Computed values

With HSE, we obtain for K3TaSeTe3 (space group R3m) a formation energy of -0.99 eV/atom.
Calculations on Ca3SrTa2O9 (space group P6_3/m, no. 176) with GGA-PBEsol yield an elastic Debye temperature of 393.1 K.
With EAM (force field), we obtain for Ag4Al3 (space group Immm, no. 71) ((001) plane strained biaxially by +1%) (remark: doubtful: it relaxed to a cell whose proportions differ from the given one's by over 8%) an energy relative to the unstrained cell of 1.534 meV/atom and a mean in-plane stress, positive in tension of 1.423 GPa.
With OFR2, we obtain for La2PtZnSi2 (space group P-6m2) (remark: doubtful: it includes the strain energy of another functional's geometry) a formation energy of -0.94 eV/atom.
Calculations on Sc3Au2Sn3 (space group P-62m) with AM05 yield a volume of 20.7 Å³/atom.
Calculations on Al2B4AsP5 (space group Cm, no. 8) with PET-OMat-S (machine-learned potential) yield a longitudinal speed of sound in a polycrystal of 8.548 km/s, a transverse speed of sound in a polycrystal of 5.221 km/s and an elastic Debye temperature of 697.3 K.
With PET-OMAD-S (machine-learned potential), we obtain for Sc2S3 (scandium sesquisulfide) (space group R-3, no. 148) a mean lattice thermal conductivity at 300 K of 4.919 W/(m K), a lattice thermal conductivity across the c axis at 300 K of 5.534 W/(m K), a lattice thermal conductivity along the c axis at 300 K of 3.688 W/(m K) and a mean lattice thermal conductivity at 300 K with a single isotope of each element of 4.931 W/(m K).
With RS-DDH, we obtain for 3R-tungsten diselenide ((0001) plane strained biaxially by -0.5%) a calculated smallest direct gap of 2.082 eV. When unstrained WSe2 (P63/mmc) is measured, the smallest direct gap is 1.69 eV (0 K, reflectance of the A exciton).
Calculations on La2ScZrP4 (space group P2/m, no. 10) with GGA-PBEsol yield a bulk modulus of 99 GPa.
With GGA-PBEsol, we obtain for LuTi2Ga4 (space group I4/mmm, no. 139) a volume of 16.8 Å³/atom.
With SOGGA, we obtain for Mg3Mo2WRh6 (space group Cmmm) a formation energy of -0.29 eV/atom.
Calculations on Mg6Se5O (space group P31m, no. 157) with HSE (remark: doubtful: it includes the strain energy of another functional's geometry) yield a formation energy of -1.58 eV/atom.
With GGA-PBEsol, we obtain for LaCo2In2B (space group P4/mmm) a volume of 16.8 Å³/atom.
With HSE, we obtain for cubic perovskite rubidium zinc fluoride (space group Pm-3m, no. 221) a calculated smallest direct gap of 7.685 eV.
Calculations on CsGaH4 (space group F-43m) with HSE yield a calculated band gap of 5.84 eV.
Calculations on CaPdAs2O6 (space group R3, no. 146) with r²SCAN yield a bulk modulus of 74 GPa.
Calculations on alpha-quartz SiO2 (space group P3221) with LDA yield a volume of 12.2 Å³/atom. Experimentally, it has a volume of 12.56 Å³/atom (298 K, diffraction).
Calculations on alpha-platinum(IV) oxide (space group P-3m1, no. 164) with PET-MAD-S 1.6+D3(BJ) (machine-learned potential) yield a volume of 11.4 Å³/atom.
Calculations on spinel cadmium gallate (space group Fd-3m, no. 227) with r²SCAN yield a lowest optical phonon at the zone centre (negative if imaginary) of 132.9 cm⁻¹.
With GGA-PBEsol, we obtain for Ti5Ta (space group P-62m, no. 189) a volume of 16.9 Å³/atom.
Calculations on Sn3Ge3Se4Te2 (space group Cm, no. 8) with GGA-PBEsol yield a volume of 25.7 Å³/atom.
With HLE17, we obtain for Al7P2As3Sb2 (space group R3m, no. 160) a calculated band gap of 1.16 eV.
With AM05, we obtain for Ni2AgCuIn2 (space group P3m1) (-2% biaxial strain in the (11-20) plane) a density of states within about 0.2 eV of the Fermi level of 0.473 states/eV per atom.
With GGA-PBEsol, we obtain for Cs2Na2SeTe (space group P4mm) a highest zone-centre vibration of the computed cell of 197.7 cm⁻¹.
With r²SCAN, we obtain for ordered Al0.8Ga0.2N (space group Immm, no. 71) ((001) plane strained biaxially by -1.2%) a lowest optical phonon at the zone centre (negative if imaginary) of 176.7 cm⁻¹, a mean electronic relative permittivity of 5.085 and a long-wavelength refractive index (mean over directions) of 2.255.
With GGA-PBEsol, we obtain for Cd3Mg3Se5Te (space group P3m1, no. 156) a hole mass (harmonic mean over directions) of 0.429 m_e.
With PET-OMat-S+D3(BJ) (machine-learned potential), we obtain for skippenite (Bi2Se2Te) (space group R-3m) (+1.5% biaxial strain in the (0001) plane, other dimensions held) a lowest optical phonon at the zone centre (negative if imaginary) of 41.27 cm⁻¹.
Calculations on Ca2AlCoO5 (space group P1, no. 1) with HSE (remark: not the ground state; doubtful: it includes the strain energy of another functional's geometry) yield a formation energy of -2.61 eV/atom.
Calculations on A-gadolinium(III) oxide ((10-10) plane strained biaxially by -1.2%) with r²SCAN yield a volume of 14.1 Å³/atom. As measured, unstrained Gd2O3 (Ia-3) has a volume of 15.70 Å³/atom (diffraction).
With r²SCAN, we obtain for Ta7In (space group Fm-3m, no. 225) a volume of 18.6 Å³/atom.
Calculations on Sr2AgGa (space group P4/mmm, no. 123) with r²SCAN (remark: doubtful) yield a density of states within about 0.2 eV of the Fermi level of 0.691 states/eV per atom and a mean Fermi velocity of 4.243 10⁵ m/s.
Calculations on Co2NiAl (space group P4/mmm, no. 123) (at 6 GPa) with EAM (force field) (remark: doubtful: it relaxed to a cell whose proportions differ from the given one's by over 8%) yield a lowest optical phonon at the zone centre (negative if imaginary) of 194.8 cm⁻¹.